Computed values

formula & space group & system & measured & method & remark & result \\
\hline
orthorhombic Fe$_{5}$Al$_{3}$ & Cmmm & +0.75% uniaxial strain along [001] & - & r2SCAN meta-GGA & doubtful: it relaxed to a cell whose proportions differ from the given one's by over 8% & density of electronic states g(E) within roughly 0.2 eV on either side of the Fermi level 0.654 states/eV per atom; spin polarization around the Fermi energy -42.33 %; maximum atom-resolved spin moment 2.772 μ_B; strain energy E$_{s}$ 0.311 meV atom⁻¹; uniaxial stress σ (positive in tension) 1.736 GPa \\
tetragonal MgPtGa & I4mm & - & - & r2SCAN meta-GGA & - & density of electronic states g(E) within roughly 0.2 eV on either side of the Fermi level 0.262 states/eV per atom; Fermi velocity averaged over the Fermi surface 8.773 10⁵ m/s; G$_{VRH}$ 40.57 GPa; Young's modulus (Voigt–Reuss–Hill average) 109.0 GPa; elastic stiffness coefficient c$_{11}$ 145.0 GPa; elastic stiffness coefficient c$_{12}$ 128.7 GPa \\
FeCo2Pd & P3m1 & - & - & r2SCAN meta-GGA & - & density of electronic states g(E) within roughly 0.2 eV on either side of the Fermi level 0.811 states/eV per atom; Fermi velocity averaged over the Fermi surface 3.382 10⁵ m/s; spin polarization around the Fermi energy -66.97 %; maximum atom-resolved spin moment 3.070 μ_B; orbital moment m$_{orb}$ of the most strongly magnetic element 0.064 μ_B \\
tetragonal Pu$_{2}$Pt$_{2}$Ga & P4/mbm & - & - & DFT-LDA & not the ground state & density of electronic states g(E) within roughly 0.2 eV on either side of the Fermi level 3.004 states/eV per atom; spin polarization around the Fermi energy 80.12 %; maximum atom-resolved spin moment 4.536 μ_B \\
TiCo4Cu & F-43m & on the lattice of TiCo4Pt & - & mBEEF & doubtful & density of electronic states g(E) within roughly 0.2 eV on either side of the Fermi level 0.921 states/eV per atom; spin polarization around the Fermi energy -63.47 %; maximum atom-resolved spin moment 1.664 μ_B \\
NiAs-type nickel selenide & - & - & - & DFT-LDA & - & density of electronic states g(E) within roughly 0.2 eV on either side of the Fermi level 0.570 states/eV per atom; Fermi velocity averaged over the Fermi surface 4.429 10⁵ m/s \\
tetragonal Mn$_{4}$FePtNi$_{4}$ & P4mm & +1.6% biaxial strain in the (001) plane & - & optB88-vdW & - & density of electronic states g(E) within roughly 0.2 eV on either side of the Fermi level 0.800 states/eV per atom; spin polarization around the Fermi energy -14.28 %; maximum atom-resolved spin moment 3.404 μ_B \\
LuRuZn4 & F-43m & - & - & revTPSS & - & density of electronic states g(E) within roughly 0.2 eV on either side of the Fermi level 0.613 states/eV per atom \\
tetragonal TaNi$_{4}$ & I4/m & - & - & SOGGA11 & - & density of electronic states g(E) within roughly 0.2 eV on either side of the Fermi level 1.390 states/eV per atom \\
Pd2Si & P-62m & - & - & TM & - & density of electronic states g(E) within roughly 0.2 eV on either side of the Fermi level 0.212 states/eV per atom \\
hexagonal Mn$_{3}$Sn & P6$_{3}$/mmc & - & ordered moment 3 μB (for Mn, by neutron diffraction) & DFT (PBEsol) & - & density of electronic states g(E) within roughly 0.2 eV on either side of the Fermi level 1.038 states/eV per atom; spin polarization around the Fermi energy 21.55 %; maximum atom-resolved spin moment 1.657 μ_B; MCA energy (positive for easy-axis anisotropy) -0.079 meV atom⁻¹; uniaxial magnetocrystalline anisotropy constant K$_{u}$ (positive for easy axis) -0.949 MJ/m³; orbital moment m$_{orb}$ of the most strongly magnetic element 0.020 μ_B \\
Y2BiO2 & I4/mmm & at 7.5 GPa & - & HLE17 & - & density of electronic states g(E) within roughly 0.2 eV on either side of the Fermi level 0.125 states/eV per atom \\